Simulation summary

According to MS2, α-Sn has an elastic stiffness c33 of 63.3 GPa, an elastic stiffness c44 of 30.7 GPa and an elastic stiffness c66 of 30.7 GPa. In the lab, it shows a C44 of 36.2 GPa (inelastic neutron scattering).
According to MS2, antifluorite Li2O has an elastic stiffness c33 of 220 GPa, an elastic stiffness c44 of 62.3 GPa and an elastic stiffness c66 of 62.3 GPa. In experiments on it, the C44 is 59 GPa (300 K, inelastic neutron scattering).
According to HSE06+D3, Rb [Im-3m] has an elastic stiffness c33 of 3.7 GPa, an elastic stiffness c44 of 2.3 GPa and an elastic stiffness c66 of 2.3 GPa. Measurements on it find a C44 of 1.64 GPa (single crystal, 298 K).